Within r2SCAN, Cu2InGaSe4 (I-4) is found to have an energy of formation of -0.5 eV per atom.
Within CAM-B3LYP, Cs2PdTe2 (Immm) is found to have a computed band gap of 3.9 eV.
Ni5Sn2 (P4/mmm) was studied in MACE-MPA-0 (machine-learned potential), where its elastic constant C44 equals 64.14 GPa, its Poisson's ratio (Hill average) equals 0.344, its longitudinal speed of sound in a polycrystal equals 4.803 km/s, its transverse speed of sound in a polycrystal equals 2.345 km/s and its elastic Debye temperature equals 322.2 K.
Within TASK, Na2MgGeS4 (I-42m) is found to have a hole mass (harmonic mean over directions) of 1.044 m_e.
Within r2SCAN, Bi2AsSeCl (I-4m2) (at 1 GPa) (remark: doubtful: the average over energy may be far from the value at the Fermi level itself, and can even change the other way) is found to have a density of states within about 0.2 eV of the Fermi level of 0.060 states/eV per atom.
Within PET-OMat-S (machine-learned potential), Ti4Ir2Si3Ge (Immm) is found to have a volume of 15 Å³ per atom.
Within HSE06+BSE, polar orthorhombic ZrO2 ((010) in-plane biaxial strain of +3%, no out-of-plane cell relaxation) is found to have a binding energy of the lowest direct exciton of 0.549 eV and a refractive index at 589 nm with excitons of 2.326. In the lab, unstrained ZrO2 (phase not stated) shows a refractive index of 2.13.
Within PBEsol, ScTaO4 (Cmmm) (uniaxial strain ε = +2% along [010]) is found to have a mean electronic relative permittivity of 5.307 and a long-wavelength refractive index (mean over directions) of 2.304.
MnB (Cmcm) ((010)-plane biaxial strain: -1.6%) was studied in vdW-DF2, where its net moment equals 0.7 μB per atom. In the lab, unstrained MnB (Cmcm) shows a saturation moment per atom of 0.77 μB (10 K, vibrating-sample magnetometry).
Within HSE06, GaAl2N2As (P3m1) (remark: doubtful: it includes the strain energy of another functional's geometry) is found to have an energy of formation of -0.7 eV per atom.
Within WC, Ni2In (Pnma) is found to have a density of states within about 0.4 eV of the Fermi level of 0.788 states/eV per atom.
Within OFR2, V3Nb3Ge2Si (P-62m) (AFM, alternating (0001) planes) is found to have a density of states within about 0.4 eV of the Fermi level of 0.967 states/eV per atom and a largest spin moment on one atom of 0.546 μB.
WSTe (Cm) was studied in LDA, where its computed smallest direct gap equals 0.738 eV.
Ag3AlS4 (Fmm2) was studied in r2SCAN, where its density of states within about 0.4 eV of the Fermi level equals 0.613 states/eV per atom.
Y3Cu2Au (P4/mmm) was studied in PET-OMat-S (machine-learned potential) (remark: without LO-TO splitting), where its top optical phonon equals 152 cm⁻¹.
Tl4CdHgSi2S8 (P-42m) was studied in r2SCAN, where its onset of strong absorption (10 per μm) equals 2.478 eV, its reflectance at 589 nm equals 26.78 %, its refractive index at 589 nm equals 3.143, its refractive index at 193 nm equals 1.925 and its extinction coefficient at 193 nm equals 1.807.